DFT results

PET-OMat-S (machine-learned potential) run on Os₂B₃C (Pmn2₁) finished: average volume per atom = 9.2 Å³/atom
DFT (PBEsol) run on Al3NiN (Pm-3m) finished: lowest optical-branch frequency at the BZ center (negative for an imaginary mode) = 76.11 cm-1
GFN1-xTB (tight binding) run on MoWNb₂Se₈ (Pmm2), ε_biax = +1% in the (010) plane finished: density of electronic states g(E) within roughly 0.4 eV on either side of the Fermi level = 0.616 states/eV per atom, strain energy = 1.606 meV per atom, avg. in-plane stress (+ = tension) = 1.174 GPa
GLLB-SC run on NbCu₃Se₃S (R3m), ε_biax = +1% in the (112̄0) plane finished: computed energy band gap = 2.33 eV
DFT (r2SCAN) run on Ba2YCu3O8 (P4/mmm), +1.5% biaxial strain in the (100) plane finished: average volume per atom = 12.5 Å³/atom
DFT (r2SCAN) run on Sn₄GeS₃Te₂ (R3m) finished: average volume per atom = 27.1 Å³/atom
SevenNet-0 (machine-learned potential) run on CuAl₂Mo₂ (I4mm) (remark: doubtful: it relaxed to a cell whose proportions differ from the given one's by over 8%) finished: elastic modulus C11 = 176.6 GPa, elastic modulus C12 = 184.8 GPa, elastic modulus C13 = 147.9 GPa, elastic modulus C33 = 233.3 GPa, elastic modulus C44 = 56.69 GPa
hybrid DFT (HSE06) run on AlSc₂InO₆ (R3), +1.5% biaxial strain in (0001), no Poisson relaxation finished: computed minimum direct energy gap = 5.250 eV
PET-OMat-S (machine-learned potential) run on NiRh₅Co₁₀ (Pm) (remark: without LO-TO splitting) finished: highest Γ-point phonon frequency = 267 cm-1
PBEsol+D3(BJ) run on CaLi₄B₂O₆ (Pnnm), ε_biax = +3% in the (100) plane (remark: doubtful) finished: direction-averaged hole mass m_h (harmonic mean) = 3.760 m_e
r²SCAN+D3(BJ) run on PbLa₃ (Pm3̄m) finished: average volume per atom = 32.0 Å³/atom
DFT (PBEsol) run on Mo2N (R-3m), -0.75% uniaxial strain along [0001] finished: average volume per atom = 11.7 Å³/atom [lab value: unstrained Mo2N (I41/amd): volume 11.76 Å³/atom (diffraction)]
Stillinger-Weber (force field) run on CdS (P63mc), +2.4% shear strain between [11-20] and [1-100] finished: strain energy = 1.878 meV per atom, tangential stress = 1.012 GPa
hybrid DFT (HSE06) run on CdCaF₄ (P4/mmm) finished: computed minimum direct energy gap = 6.382 eV
DFT (r2SCAN) run on Sr2Hf2O5Te (I422), at 2 GPa finished: change in cell volume = -1.728 %
DFT (PBEsol) run on PbGe₃ (R3m) finished: computed energy band gap = 0.00 eV
vdW-DF-C09 run on fluorite cadmium difluoride (Fm3̄m) finished: average volume per atom = 12.8 Å³/atom [lab value: volume 13.03 Å³/atom (diffraction)]
PET-MAD-S 1.6 (machine-learned potential) run on PbAgCa₂ (Amm2) (remark: without LO-TO splitting) finished: highest Γ-point phonon frequency = 179 cm-1
PET-OMat-S (machine-learned potential) run on NiCo₂Ti₃Si₃ (Amm2), under uniaxial strain of +3% in the [100] direction finished: average volume per atom = 13.2 Å³/atom
DFT (PBEsol) run on HfTiCN (P4/mmm) finished: density of electronic states g(E) within roughly 0.2 eV on either side of the Fermi level = 0.310 states/eV per atom, average Fermi velocity = 6.451 10⁵ m/s
PBE0@PBE run on MoWSe₄ (P3̄m1), +4.5% biaxial strain in (0001), no Poisson relaxation finished: computed minimum direct energy gap = 2.175 eV [lab value: unstrained MoWSe4 (alloy, P63/mmc): smallest direct gap 1.6 eV (80 K, reflectance)]
DFT-LDA run on GaReBe₄ (F4̄3m) finished: density of electronic states g(E) within roughly 0.2 eV on either side of the Fermi level = 0.544 states/eV per atom
PET-MAD-S 1.6 (machine-learned potential) run on CuLiIBr (R3m) (remark: without LO-TO splitting) finished: highest Γ-point phonon frequency = 348 cm-1
hybrid DFT (HSE06) run on Ga₂SeS, sheet, -1% uniaxial strain along the shortest lattice vector finished: computed minimum direct energy gap = 3.138 eV
DFT (r2SCAN) run on FeBr2, sheet, +1% biaxial strain in its plane finished: magnetic moment = 1.33 Bohr magnetons per atom
DFT (PBEsol) run on PbSn₃S₂Se₂, sheet, biaxial strain ε_∥ = +3% finished: strain energy = 12.46 meV per atom, mean in-plane 2D stress (positive = tensile) = 1.484 N/m
DFT (PBE) run on PbSi2 (C2/m) finished: average volume per atom = 26.5 Å³/atom
rSCAN run on alpha-hafnium metal finished: average volume per atom = 22.4 Å³/atom [lab value: volume 22.38 Å³/atom (diffraction)]
MACE-MPA-0 (machine-learned potential) run on MnMg₄Ca (P6̄m2) finished: VRH shear modulus G = 9.74 GPa, aggregate Young's modulus Y (VRH) = 26.37 GPa, elastic modulus C11 = 52.65 GPa, elastic modulus C12 = 29.95 GPa, elastic modulus C13 = 16.17 GPa, elastic modulus C33 = 44.80 GPa
MACE-MPA-0 (machine-learned potential) run on IrScCaSrO₆ (F4̄3m) (remark: without LO-TO splitting) finished: highest Γ-point phonon frequency = 796 cm-1
GFN1-xTB (tight binding) run on HfTi3O8 (Immm), +2% uniaxial strain along [010] finished: average volume per atom = 9.9 Å³/atom
MACE-MPA-0 (machine-learned potential) run on RbKCl2 (P4/mmm), +1.5% uniaxial strain along [100], other dimensions held finished: strain energy = 0.746 meV per atom, σ_uniaxial (tensile > 0) = 0.452 GPa